DFT results

We ran r2SCAN+rVV10 on TaWCo3Cu (R3m) and found that its density of electronic states g(E) within roughly 0.2 eV on either side of the Fermi level is 0.926 states/eV per atom, its degree of spin polarisation around E_F is -10.49 % and its largest atomic spin magnetic moment is 1.863 Bohr magnetons.

When KMgBi (P4/nmm) is calculated with r2SCAN (remark: without LO-TO splitting), the maximum zone-center phonon frequency (no LO-TO splitting) is 253 1/cm.

When TaCo2Al5 (I4/mmm) is calculated with PBEsol, the stiffness matrix element C33 is 256.7 GPa, the stiffness matrix element C44 is 116.1 GPa, the Poisson's ratio (Voigt–Reuss–Hill average) is 0.218, the speed of sound (longitudinal, polycrystalline) is 6.725 km s⁻¹, the isotropic aggregate V_S is 4.037 km s⁻¹ and the Debye temperature from elastic wave velocities is 558.9 K.

When Ti7Mo (P4/mmm) is calculated with MS0, the average volume per atom is 17.1 Å³/atom.

We ran LDA on Zr3GeN (Cmcm) and found that its density of electronic states g(E) within roughly 0.2 eV on either side of the Fermi level is 0.467 states/eV per atom.

We ran r2SCAN on InGa2BSb4 (R3m) and found that its Debye temperature from elastic wave velocities is 259.2 K.

We ran r2SCAN on Al5NAs2Sb2 (Cm) (at 1 GPa) and found that its R(589 nm) is 28.41 %, its index of refraction at 589 nm is 3.264, its extinction coefficient at 589 nm is 0.236, its index of refraction at 193 nm is 1.438 and its extinction coefficient at 193 nm is 2.473.

When AmAs (R-3m) is calculated with PBEsol (remark: not the ground state), the Debye temperature from elastic wave velocities is 223.4 K.

We ran SevenNet-0 (machine-learned potential) on NdRh6Ge4 (P-6m2) and found that its frequency of the lowest Γ-point optical mode (negative values denote imaginary frequencies) is 71.92 1/cm.

When Ag3AsS3Te (R3m) is calculated with HSE06, the calculated direct band gap is 1.790 eV.

When KPtAu3C6N6 (P312) is calculated with LDA (remark: doubtful: it includes the strain energy of another functional's geometry), the ΔE_f is 0.40 eV/atom.

We ran HSE06 on In7AlSb8 (Pmm2) (remark: doubtful) and found that its density of electronic states g(E) within roughly 0.4 eV on either side of the Fermi level is 0.330 states/eV per atom.

We ran PBEsol on EuCuAs (P-62m) and found that its mass per unit volume is 8.402 g cm⁻³, its mean nearest-neighbour distance is 2.740 angstrom, its unit-cell edge length a is 6.832 angstrom, its c lattice constant is 4.260 angstrom and its minimum pair distance r_min around Cu sites is 2.666 angstrom.

When Co4Pt3Mn2 (C2/m) ((001) biaxial strain, ε = -2.4%) is calculated with PBEsol, the maximum first-shell bond length around platinum is 2.717 angstrom and the strain perpendicular to the (001) plane is 2.409 %.

We ran PBEsol on Co2PdPt2 (C2/m) and found that its density of electronic states g(E) within roughly 0.2 eV on either side of the Fermi level is 1.043 states/eV per atom, its degree of spin polarisation around E_F is -58.90 % and its largest atomic spin magnetic moment is 1.895 Bohr magnetons.

When Pt4NiCu3 (P4/mmm) (+3% [100] uniaxial strain) is calculated with EAM (force field), the strain energy is 3.654 meV per atom and the uniaxial tensile stress (negative in compression) is 3.263 GPa.

When ThCu2Sb2 (P-3m1) is calculated with SevenNet-l3i5 (machine-learned potential), the average volume per atom is 24.1 Å³/atom.

As measured, unstrained V2MoO8 (Cmm2) has a volume of 13.18 Å³/atom (diffraction). When V2MoO8 (Cmm2) ((010) biaxial strain, ε = -1%) is calculated with PBEsol, the average volume per atom is 12.7 Å³/atom.

When Ir3Pd (Pmmn) (at the lattice parameters of Co3Pd) is calculated with r2SCAN, the mean nearest-neighbour distance is 2.533 angstrom and the ⟨d_NN⟩ (Ir site, 12-fold coordination) is 2.562 angstrom.

When Nb2Si2CGe3 (Cmm2) (at the lattice parameters of Pb2Si2CGe3) is calculated with MS-B86bl, the density of electronic states g(E) within roughly 0.2 eV on either side of the Fermi level is 0.805 states/eV per atom.

We ran optPBE-vdW on TiNiPt2AlGa (Amm2) and found that its density of electronic states g(E) within roughly 0.4 eV on either side of the Fermi level is 0.706 states/eV per atom.

We ran r2SCAN on Ag2HgSiSe3Te (Cm) (+1.5% biaxial strain in the (010) plane, other dimensions held) and found that its strain energy is 3.992 meV per atom and its mean in-plane stress (negative in compression) is 1.555 GPa.

When Pb2Ge3C (P3m1) (at the lattice parameters of Sn2Ge3C) is calculated with r2SCAN, the density of electronic states g(E) within roughly 0.2 eV on either side of the Fermi level is 0.150 states/eV per atom.

We ran r2SCAN+SOC on In4AlPSb4 (R3m) (remark: doubtful: it includes the strain energy of another functional's geometry) and found that its ΔE_f is -0.22 eV/atom.